Computed values

SevenNet-l3i5 (machine-learned potential) gives In₃ScO₆ (space group R3) an elastic tensor component C44 of 60.58 GPa, a νH of 0.326, a polycrystalline longitudinal elastic wave velocity vl of 6.171 km s⁻¹, a transverse sound velocity vt of the polycrystalline aggregate of 3.133 km s⁻¹ and an elastic Debye temperature θD of 445.3 K.
PET-MAD-S 1.6 (machine-learned potential) predicts that ordered Ba₀.₅Sr₀.₅F₂ (space group R3̄m) has an elastic tensor component C44 of 32.07 GPa, a νH of 0.298, a polycrystalline longitudinal elastic wave velocity vl of 4.812 km s⁻¹, a transverse sound velocity vt of the polycrystalline aggregate of 2.579 km s⁻¹ and an elastic Debye temperature θD of 327.3 K.
SevenNet-0 (machine-learned potential) predicts that AlScYN₃ (space group P3m1) has an elastic tensor component C44 of 106.1 GPa.
PET-OMat-S (machine-learned potential) gives Mo₂W₂TaN₅ (space group P6̄m2) an elastic tensor component C44 of 94.88 GPa.
MACE-MPA-0 (machine-learned potential) gives CdMnTe2 (space group P3m1) (remark: not the ground state) an elastic tensor component C44 of 10.87 GPa, a νH of 0.353, a polycrystalline longitudinal elastic wave velocity vl of 3.360 km s⁻¹, a transverse sound velocity vt of the polycrystalline aggregate of 1.600 km s⁻¹ and an elastic Debye temperature θD of 163.7 K.
MACE-MPA-0+D3(BJ) (machine-learned potential) gives TiZrHfSiO₈ (space group I4̄m2) an elastic tensor component C44 of 53.11 GPa, a maximum zone-centre vibrational frequency of the computational cell of 924.3 cm^-1 and a mixing enthalpy with respect to I4̄m2 HfZrSi₂O₈ and I4̄m2 HfZrTi₂O₈ of 3.239 meV per atom.
MACE-MPA-0 (machine-learned potential) predicts that bct Si (space group I4/mmm) has an elastic tensor component C44 of 33.17 GPa.
MACE-MPA-0+D3(BJ) (machine-learned potential) gives LaBiScAlO6 (space group R3) an elastic tensor component C44 of 79.72 GPa, a maximum zone-centre vibrational frequency of the computational cell of 698.6 cm^-1 and a mixing enthalpy with respect to R3 Bi₂ScAlO₆ and R3 La₂ScAlO₆ of 9.499 meV per atom.
MACE-MPA-0 (machine-learned potential) predicts that TlSe-type InTlTe₂ has an elastic tensor component C44 of 10.10 GPa, a νH of 0.294, a polycrystalline longitudinal elastic wave velocity vl of 2.247 km s⁻¹, a transverse sound velocity vt of the polycrystalline aggregate of 1.214 km s⁻¹ and an elastic Debye temperature θD of 123.3 K. When it is measured, the Debye temperature is 148 K (TlSe type).
MACE-MPA-0+D3(BJ) (machine-learned potential) predicts that InSc₂Y₂N₅ (space group R3̄m) has an elastic tensor component C44 of 123.5 GPa and a νH of 0.219.
PET-OMat-S (machine-learned potential) predicts that In₃NiPd (space group P3m1) has an elastic tensor component C44 of 41.98 GPa.
PET-OMAD-S (machine-learned potential) gives ordered AlAs₀.₈Sb₀.₂ (space group R3m) an elastic tensor component C44 of 29.78 GPa, a νH of 0.274, a Vickers hardness (empirical model) of 4.983 GPa, a polycrystalline longitudinal elastic wave velocity vl of 5.254 km s⁻¹, a transverse sound velocity vt of the polycrystalline aggregate of 2.931 km s⁻¹ and an elastic Debye temperature θD of 336.6 K.
PET-MAD-S 1.6 (machine-learned potential) predicts that VNbTa₂N₄ (space group P3m1) has an elastic tensor component C44 of 165.1 GPa.
optB88-vdW gives Y₄SbAsS₃ (space group P6̄m2) (remark: doubtful: differences from other cells or methods may come from unequal k-meshes, smearings or other settings) an elastic tensor component C44 of 34.68 GPa, a νH of 0.283, a polycrystalline longitudinal elastic wave velocity vl of 4.905 km s⁻¹, a transverse sound velocity vt of the polycrystalline aggregate of 2.698 km s⁻¹ and an elastic Debye temperature θD of 301.0 K.
PET-OMat-S (machine-learned potential) predicts that Al₂Nb₃Ti₃C₄ (space group P3̄m1) has an elastic tensor component C44 of 127.2 GPa.
SevenNet-0 (machine-learned potential) gives SnAl₂PbO₆ (space group R3) an elastic tensor component C44 of 49.95 GPa, a νH of 0.297, a polycrystalline longitudinal elastic wave velocity vl of 5.698 km s⁻¹, a transverse sound velocity vt of the polycrystalline aggregate of 3.063 km s⁻¹ and an elastic Debye temperature θD of 454.2 K.
MACE-MPA-0 (machine-learned potential) predicts that Al₂InScO₆ (space group R3) has an elastic tensor component C44 of 84.19 GPa, a maximum zone-centre vibrational frequency of the computational cell of 662.6 cm^-1, a νH of 0.293, a polycrystalline longitudinal elastic wave velocity vl of 8.006 km s⁻¹, a transverse sound velocity vt of the polycrystalline aggregate of 4.333 km s⁻¹ and an elastic Debye temperature θD of 655.5 K.
PBE+D3(BJ) predicts that InSbSeTe2 (space group R3m) has an elastic tensor component C44 of 5.92 GPa and a νH of 0.365.
PET-MAD-S 1.6 (machine-learned potential) gives ordered CdSe₀.₁₂₅S₀.₃₇₅Te₀.₅ (space group P3m1) an elastic tensor component C44 of 9.24 GPa, a maximum zone-centre vibrational frequency of the computational cell of 255.3 cm^-1, a mixing enthalpy with respect to P3m1 Cd₂STe and P3m1 Cd₂SeTe of 0.169 meV per atom, a νH of 0.374, a polycrystalline longitudinal elastic wave velocity vl of 3.377 km s⁻¹ and a transverse sound velocity vt of the polycrystalline aggregate of 1.514 km s⁻¹.
MACE-MPA-0+D3(BJ) (machine-learned potential) gives ScGa3O6 (space group R-3) an elastic tensor component C44 of 58.48 GPa, a maximum zone-centre vibrational frequency of the computational cell of 653.1 cm^-1, a mixing enthalpy with respect to R3̄ Ga₂O₃ and R3̄ Sc₂O₃ of 16.83 meV per atom, a νH of 0.284, a polycrystalline longitudinal elastic wave velocity vl of 7.054 km s⁻¹ and a transverse sound velocity vt of the polycrystalline aggregate of 3.871 km s⁻¹.
MACE-MPA-0 (machine-learned potential) gives CoMnVSc (space group P4mm) an elastic tensor component C44 of 38.48 GPa, a νH of 0.332, a polycrystalline longitudinal elastic wave velocity vl of 5.561 km s⁻¹, a transverse sound velocity vt of the polycrystalline aggregate of 2.787 km s⁻¹ and an elastic Debye temperature θD of 390.3 K.
PET-OMat-S+D3(BJ) (machine-learned potential) gives In₆Te₃Se₂S (space group P3m1) an elastic tensor component C44 of 9.22 GPa and a νH of 0.291.
PET-OMAD-S (machine-learned potential) gives GaInZnTe₄ (space group I4̄) an elastic tensor component C44 of 22.07 GPa, a maximum zone-centre vibrational frequency of the computational cell of 207.2 cm^-1, a mixing enthalpy with respect to I4̄ ZnIn₂Te₄ and I4̄ ZnGa₂Te₄ of 0.115 meV per atom, a νH of 0.270, a polycrystalline longitudinal elastic wave velocity vl of 3.249 km s⁻¹ and a transverse sound velocity vt of the polycrystalline aggregate of 1.824 km s⁻¹.
EAM (force field) gives Cu₂AgNi (space group I4̄m2) an elastic tensor component C44 of 39.95 GPa and a νH of 0.415.
r²SCAN+D3(BJ) gives HgZnSeTe (space group R3m) an elastic tensor component C44 of 15.71 GPa, a νH of 0.340, a polycrystalline longitudinal elastic wave velocity vl of 3.341 km s⁻¹, a transverse sound velocity vt of the polycrystalline aggregate of 1.643 km s⁻¹ and an elastic Debye temperature θD of 179.9 K.
DFT-PBEsol gives SrBi2O6 (space group P-31m) an elastic tensor component C44 of 34.90 GPa, a νH of 0.304, a polycrystalline longitudinal elastic wave velocity vl of 4.276 km s⁻¹, a transverse sound velocity vt of the polycrystalline aggregate of 2.270 km s⁻¹ and an elastic Debye temperature θD of 300.0 K.
MACE-MPA-0 (machine-learned potential) predicts that Nb₂CO (space group R3̄m) has an elastic tensor component C44 of 27.72 GPa.
PBE+D3(BJ) predicts that MoPBr (space group P6₃mc) (remark: doubtful) has an elastic tensor component C44 of 33.55 GPa and a νH of 0.212.
DFT-PBEsol gives CuAu-ordered InAgSe₂ an elastic tensor component C44 of 20.15 GPa, a νH of 0.380, a polycrystalline longitudinal elastic wave velocity vl of 3.558 km s⁻¹, a transverse sound velocity vt of the polycrystalline aggregate of 1.566 km s⁻¹ and an elastic Debye temperature θD of 174.9 K. Measurements on InAgSe2 (I-42d) find a longitudinal speed of sound of 3.3 km/s (by ultrasonic resonance interference, on a polycrystal) and a transverse speed of sound of 1.51 km/s (by ultrasonic resonance interference, on a polycrystal). Measurements on InAgSe2 (chalcopyrite, I-42d) find a Debye temperature of 138 K (single crystal).
PET-MAD-S 1.6 (machine-learned potential) predicts that GaAuTe₂ (space group P3m1) has an elastic tensor component C44 of 10.15 GPa.
PET-OMat-S (machine-learned potential) gives VTaN (space group P4/nmm) an elastic tensor component C44 of 99.05 GPa.
PET-OMat-S (machine-learned potential) gives WGeSi (space group I4mm) an elastic tensor component C44 of 142.4 GPa.